Formula, Symmetry, System, Theory, Remark, Result, experiment
RbLaS2, R-3m, -, MACE-MPA-0+D3(BJ) (machine-learned potential), -, average volume per atom 30.1 Å³/atom, "volume = 30.54 Å³/atom (293 K, diffraction)"
Sr2TiMnO6, P4/mmm, at 12 GPa, DFT (PBEsol), not the ground state, net magnetic moment μ 0.30 μB/atom, -
ordered Si0.25Ge0.75O2, "Immm, no. 71", -3% biaxial strain parallel to (001), GW (G0W0 from PBE), -, theoretical minimum direct band gap 5.052 eV, -
fluorite-type nickel disilicide, -, shear strain of +5.4% between the [001] and [110] directions, DFT (PBEsol), without LO-TO splitting, maximum zone-center phonon frequency (no LO-TO splitting) 348 1/cm, -
wurtzite CdTe, P63mc, -0.5% biaxial strain in the (0001) plane, DFT (PBEsol), without LO-TO splitting, maximum zone-center phonon frequency (no LO-TO splitting) 145 1/cm, unstrained CdTe (F-43m): highest zone-centre phonon = 141 cm⁻¹ (Raman scattering)
Na3AsSe4, "P-42_1c, no. 114", +2.25% biaxial strain parallel to (001), HSE06@PBE, -, theoretical band gap 1.32 eV, -
ordered W0.6Mo0.4, "C2/m, no. 12", shear strain of +1.5% between the [001] and [010] directions, DFT (PBE), -, theoretical band gap 0.00 eV, -
SnFe3K2F12, "C2/m, no. 12", -, PBE+U, -, "theoretical gap between occupied and unoccupied bands at the sampled k-points (may overestimate the band gap, reported as 0 below 0.1 eV) 1.96 eV", -
As3Sb, Pm, at 1 GPa, DFT (PBEsol), -, longest As bond length in the first coordination shell 3.218 Å; volume change -1.976 %, -
ReSrO3, "P6_3mc, no. 186", -, MACE-MPA-0 (machine-learned potential), doubtful: it relaxed to a cell whose proportions differ from the given one's by over 8%, lowest q = 0 optical phonon frequency ν_opt (minus sign if imaginary) -141.0 1/cm, -
MgCd2ZnO4, Pm, -, SevenNet-0 (machine-learned potential), -, bulk modulus B 103 GPa, -
AlInBN3, "P3m1, no. 156", lattice fixed to that of GaAlBN3, r2SCAN meta-GGA, -, theoretical minimum direct band gap 1.903 eV, -